DFT results

At the LDA level, ordered Ga0.5Al0.5P [P3m1, trigonal] (uniaxial strain ∥ [0001]: -1.5%) shows a mean transverse strain of 0.307 %. According to PBE, ordered Mg0.5Zn0.5O [P3m1, trigonal] (biaxially strained by +2% in the (0001) plane, cell otherwise fixed) has an energy relative to the unstrained cell of 8.276 meV/atom and a mean in-plane stress, positive in tension of 5.342 GPa. According to r2SCAN+SOC, rock-salt YSe (ε_biax = +2.4% in the (001) plane) has a volume of 24.9 Å³ per atom. Experiment gives unstrained YSe (Fm-3m) a volume of 23.19 Å³/atom (diffraction). At the PBE level, LiBiPb2O6 [P4/mmm, tetragonal] shows a volume of 15.3 Å³ per atom. According to PET-MAD-S 1.6+D3(BJ) (machine-learned potential), ordered InTe0.25Se0.25S0.5 [P3m1, trigonal] (ε_biax = +1% in the (0001) plane) has an energy relative to the unstrained cell of 1.429 meV/atom and a mean in-plane stress, positive in tension of 0.774 GPa. At the PBEsol level, ScGaInAlO6 [Cm] (+1.6% uniaxial strain along [010]) shows an electron effective mass of 0.33 electron masses. At the PBE level, a sheet of W2Mo2Se3STe4 (+0.5% biaxial strain in its plane) shows an electron effective mass of 0.53 electron masses. At the MACE-MPA-0 (machine-learned potential) level, wurtzite SiC (ε_biax = -1% in the (11-20) plane) shows a lowest optical phonon at the zone centre (negative if imaginary) of 258.0 cm⁻¹. At the r²SCAN level, 2H-CuAlO2 (biaxially strained by -3.6% in the (0001) plane, cell otherwise fixed) shows a lowest optical phonon at the zone centre (negative if imaginary) of 72.58 cm⁻¹. At the PBE level, MoP [P-6m2, hexagonal] shows a density of states within about 0.2 eV of the Fermi level of 0.405 states/eV per atom, a mean Fermi velocity of 6.040 10⁵ m/s, a shear modulus (Hill average) of 135.8 GPa, a Young's modulus (Hill average) of 337.7 GPa, an elastic constant C11 of 341.8 GPa and an elastic constant C12 of 119.4 GPa. At the MACE-MPA-0 (machine-learned potential) level, beta-Co shows a bulk modulus of 206 GPa. When it is measured, the bulk modulus is 187 GPa (fcc). At the SevenNet-0 (machine-learned potential) level, CdZn3O4 [P3m1] shows a formation energy of -1.33 eV per atom. According to r2SCAN+rVV10, Cu2SbBr [P3m1, trigonal] (remark: doubtful) has a mean Fermi velocity of 8.263 10⁵ m/s. According to r²SCAN, low cristobalite (SiO2) has a calculated band gap of 6.15 eV. As measured, SiO2 (P3221) has an optical gap of 8.5 eV (the onset of absorption, not the exciton's peak, at 80 K, by optical absorption, on a single crystal). According to PET-OMat-S+D3(BJ) (machine-learned potential), AlB3N4 [Imm2, orthorhombic] (at 0.5 GPa) has a volume of 10.4 Å³ per atom. At the GW (G₀W₀@PBE) level, KNbO3 [Pm-3m, cubic] (uniaxial strain ∥ [111]: +1.2%) shows a calculated smallest direct gap of 3.042 eV. According to PBEsol, ZrTi3N4 [Pm-3m] (-1% uniaxial strain along [001]) has a calculated band gap of 0.00 eV. According to PET-OMAD-S (machine-learned potential), YGa2AlN4 [Pm, monoclinic] (ε_biax = -1.6% in the (001) plane) has an energy relative to the unstrained cell of 5.619 meV/atom and a mean in-plane stress, positive in tension of -4.213 GPa. At the PW91 level, cubic BaNbO3 shows a density of states within about 0.2 eV of the Fermi level of 0.250 states/eV per atom. At the PBEsol level, La2ScInO6 [P4/mmm, tetragonal] shows a calculated band gap of 1.84 eV. According to PBE, PtNi3Sn4 [R3m, rhombohedral] has a density of states within about 0.2 eV of the Fermi level of 0.391 states/eV per atom. At the r²SCAN level, ordered MgS0.25Se0.5Te0.25 [Cm, monoclinic] shows an electron effective mass of 0.23 electron masses. According to PBEsol, YGa2N3 [Cm] (at 2.5 GPa) has a longest distance from Ga to its first shell of neighbours of 2.067 Å and a change in volume of -1.700 %. At the optB88-vdW level, ordered Sn1.5Ge0.5SiN4 [Pm, monoclinic] shows an electron effective mass of 0.23 electron masses. According to r²SCAN, Ba3Ti3O8 [C2/m, monoclinic] (uniaxial strain ∥ [100]: +2%) has a magnetic moment of 0.14 μB per atom. According to PBEsol, MgPdZn [Imma, orthorhombic] has a density of states within about 0.2 eV of the Fermi level of 0.324 states/eV per atom. According to MACE-MPA-0 (machine-learned potential), cubic In2Ge2O7 (uniaxial strain ∥ [111]: -1.2%) has a volume of 10.9 Å³ per atom. In experiments on unstrained In2Ge2O7 (C2/m), the volume is 12.54 Å³/atom (diffraction). At the PBE level, an ultrathin sheet of ZrSSe shows a calculated band gap of 0.63 eV. At the PBE level, β-GaAlO3 [C2/m] (+2.4% biaxial strain in the (010) plane) shows a longest distance from Al to its first shell of neighbours of 2.041 Å and a strain normal to the (010) plane of -1.031 %. According to PBE+U, tiemannite (HgSe) (fixed CdSe cell) has a shear modulus (Hill average) of 12.97 GPa, a Young's modulus (Hill average) of 35.82 GPa, an elastic constant C11 of 58.85 GPa, an elastic constant C12 of 45.77 GPa and an elastic constant C44 of 20.45 GPa. In experiments on unstrained HgSe (F-43m), the shear modulus is 14.8 GPa (isotropic average of measured elastic constants) and the C12 is 46.4 GPa (ultrasonic). In experiments on unstrained HgSe (cubic, F-43m), the C44 is 22 GPa. In experiments on unstrained HgSe (zinc blende, F-43m), the C11 is 62.2 GPa (292 K, ultrasound). At the PBE level, ordered PbHf0.5Ti0.5O3 [Pmm2, orthorhombic] (ε_biax = +1.6% in the (001) plane) shows a calculated band gap of 2.29 eV. At the r²SCAN level, alpha-AuTi3 shows a formation energy of -0.27 eV per atom.